Calculated properties

- Al4Ce3Si6 [P-3m1, No. 164]: r2SCAN ΔE_f -0.49 eV/atom
- SnGaZnSb3 [C2221, No. 20]: r2SCAN+rVV10 ΔE_f -0.12 eV/atom
- Al3PdGd2 [P21/m, No. 11]: r2SCAN ΔE_f -0.67 eV/atom
- Mg5SeS4 [I4/mmm, No. 139]: r2SCAN+rVV10 ΔE_f -1.64 eV/atom
- LuRbO2 [R-3m, No. 166]: HSE06 ΔE_f -2.74 eV/atom
- Zn4CdTe5 [I-4, No. 82]: r2SCAN+rVV10 ΔE_f -0.53 eV/atom
- reidite (ZrSiO4) [I41/a]: HSE06 ΔE_f -3.21 eV/atom [lab value: ZrSiO4 (I41/amd): formation enthalpy = -2024 kJ/mol (298 K, NIST-JANAF thermochemical tables)]
- La2PI2 [P-3m1, No. 164]: vdW-DF3-opt2 ΔE_f -1.62 eV/atom